Compound	Space group	System	Functional	Remark	Result	measured
MnPd3Zn4	#123	under biaxial strain of -1% in the (001) plane	GGA-PBEsol	-	DOS within ~0.2 eV of EF 0.428 states/eV per atom; spin polarization near the Fermi level -10.94 %; largest local magnetic moment (spin contribution) 2.840 μB; elastic strain energy 0.650 meV/atom; avg. in-plane stress (+ = tension) -0.397 GPa	-
ZrCuGe	I4/mmm	-	r²SCAN	-	DOS within ~0.2 eV of EF 0.284 states/eV per atom	-
Co8CuHf3	#160	-	GGA-PBEsol	-	ΔEf -0.31 eV atom⁻¹	-
Pb2SSeSn2Te2	#160	-	HSE	-	calculated smallest direct gap 0.338 eV	-
AuC2GeW4	#187	with the lattice vectors of Cr4AuGeC2	GGA-PBEsol	-	bulk modulus B 482 GPa	-
Cl7FGe2Pb	#8	with the lattice vectors of Ge2SnCl7F	r²SCAN	-	calculated band gap 2.25 eV	-
PtRe2Se2Te4	#187	-	rev-vdW-DF2	-	mean atomic volume 25.1 Å³ per atom	-
IrB2 (iridium diboride)	#59	-	vdW-DF	-	DOS within ~0.2 eV of EF 0.271 states/eV per atom	-
MgIn2Se2Te2	C2	-	OFR2	doubtful: it includes the strain energy of another functional's geometry	ΔEf -0.67 eV atom⁻¹	-
C4H10Cl2N6O4Zn	#14	at p = 8 GPa	GGA-PBEsol	-	mean atomic volume 8.3 Å³ per atom	C4H10Cl2N6O4Zn (P21/c) at ambient pressure: volume = 10.23 Å³/atom (diffraction)
PbSnO3	C2/m	-	r2SCAN+rVV10	-	minimum first-shell distance around Sn 2.037 Å; maximum first-shell Sn–neighbour separation r_max 2.169 Å	-
Nb5Ti2	#166	-	DFT-LDA	-	DOS within ~0.2 eV of EF 1.744 states/eV per atom	-
N3TiVZr	#156	-	DFT-LDA	-	DOS within ~0.2 eV of EF 0.496 states/eV per atom	-
SiO2 (silica)	#14	under biaxial strain of -3% in the (001) plane	GGA-PBEsol	-	mean atomic volume 15.5 Å³ per atom	unstrained SiO2 (P3221): volume = 12.56 Å³/atom (diffraction)
InSn2Zn2	#139	-	PET-OMAD-S (machine-learned potential)	-	ΔEf 0.08 eV atom⁻¹	-
Pb3Y	#221	-	LAK	doubtful	DOS within ~0.2 eV of EF 0.558 states/eV per atom; ⟨vF⟩ 5.973 10⁵ m/s	-
GeAsSe	Pnna	+3% uniaxial strain along [100]	r2SCAN+D3(BJ)	-	mean atomic volume 25.8 Å³ per atom	unstrained GeAsSe (Pnna): volume = 24.94 Å³/atom (diffraction)
MgBePb2P4	I-4	-	r²SCAN	-	elastic tensor component C13 46.45 GPa; elastic tensor component C33 99.57 GPa; elastic tensor component C44 44.14 GPa; polycrystalline Poisson's ratio ν (Hill average) 0.270; vL (polycrystal) 4.599 km/s; polycrystalline transverse sound velocity 2.582 km/s	-
Bi2O6SrTi	#146	-	HSE	-	optical constant k at λ = 589 nm 0.000	-
CrIr3Ru2	#38	-	r²SCAN	-	unit-cell parameter a 4.278 Å; b lattice parameter 2.705 Å; c 14.05 Å; mass per unit volume 16.96 g/cc; avg. NN distance rNN 2.631 Å	-
SrFe2O4	Imma	-	rigid-ion Morse (force field)	doubtful: it relaxed to a cell whose proportions differ from the given one's by over 8%	mean atomic volume 12.3 Å³ per atom	SrFe2O4 (P21/c): volume = 14.32 Å³/atom (diffraction)
BaCuZn3	Pm-3m	-	LDA+SOC	-	mean atomic volume 20.2 Å³ per atom	-
Rb4SSe4Te	#8	under biaxial strain of +0.8% in the (100) plane	r²SCAN	-	mean atomic volume 35.4 Å³ per atom	-
Au2Ga3Zn3	#155	-	PET-OMAD-S (machine-learned potential)	-	ΔEf -0.15 eV atom⁻¹	-
RuPdSi4	R-3m	-	DFT-LDA	-	mean atomic volume 15.1 Å³ per atom	-
Fe3C (iron carbide)	#167	FM configuration	PBEsol+SOC	-	DOS within ~0.2 eV of EF 0.844 states/eV per atom; largest local magnetic moment (spin contribution) 1.777 μB; magnitude of the largest atomic orbital magnetic moment 0.046 μB	-
Co2Pt3Ni3	Pm	-	HSE	-	ΔEf -0.35 eV atom⁻¹	-
CuNiSrZn	#160	-	HSE12s	-	DOS within ~0.2 eV of EF 0.383 states/eV per atom; ⟨vF⟩ 6.706 10⁵ m/s	-
Co2In2PdPt	#156	-	r2SCAN+rVV10	doubtful: the cells may differ in a second way, such as a distortion that only some of them made, so their differences needn't come from the stated change	DOS within ~0.2 eV of EF 0.499 states/eV per atom; spin polarization near the Fermi level -29.14 %; largest local magnetic moment (spin contribution) 1.858 μB	-
AsBiHf2	#166	-	PET-MAD-S 1.6 (machine-learned potential)	-	ΔEf -0.61 eV atom⁻¹	-
SSb4Sc5	#87	-	GGA-PBEsol	-	elastic tensor component C33 176.7 GPa; elastic tensor component C44 27.72 GPa; polycrystalline Poisson's ratio ν (Hill average) 0.264; vL (polycrystal) 4.972 km/s; polycrystalline transverse sound velocity 2.815 km/s; elastic-constant Debye temperature TD 328.0 K	-
TaMoPt4	Pmmm	-	revTPSS	-	calculated band gap 0.00 eV	-